Task: estimate the r²SCAN+rVV10 result for CsCo2NbO6 (#12).
Answer: incompressibility 67 GPa

Q: What does HSE06 give for TlInS2-III (#194)?
A: The calculated direct gap Eg^dir is 2.01 eV.
In experiments on TlInS2 (layered, C2/c), the smallest direct gap is 2.58 eV (10 K, absorption and reflection spectroscopy).

Q: What does r2SCAN give for EuAu4Ge2 (#65)?
A: The atomic volume is 20.0 Å^3/atom.

Task: estimate the r²SCAN+rVV10 result for Tl2Mg(CO3)2 (#166).
Answer: E_f -1.70 eV per atom

Q: What does rev-vdW-DF2 give for TlSbO2 (#99)?
A: The atomic volume is 19.2 Å^3/atom.

Q: What does r²SCAN+rVV10 give for Cs4Br2ClF (#139)?
A: The net spin moment is 0.00 μB/atom.

Task: estimate the HSE06 result for Ag3Cr2F12 (#162).
Answer: electronic band gap at the HSE06 level 1.88 eV

Q: What does r2SCAN give for Ba2GdBiO6 (#148)?
A: The mass density is 7.57 g/cm3, the energy relative to competing phases is -87 meV/atom and the cohesive energy is 5.37 eV per atom.

Task: estimate the r²SCAN+rVV10 result for BaZrSe3 (#2).
Answer: E_f -1.89 eV per atom

Q: What does r2SCAN give for GdRuZn2 (#225)?
A: The atomic volume is 17.2 Å^3/atom.

Q: What does r2SCAN give for LaPdZn (P-62m)?
A: The E_f is -0.71 eV per atom.

Task: estimate the r2SCAN result for Nb6O13 (#12).
Answer: magnetic polarization J 0.00 T and abs(P(EF)) 0.0 %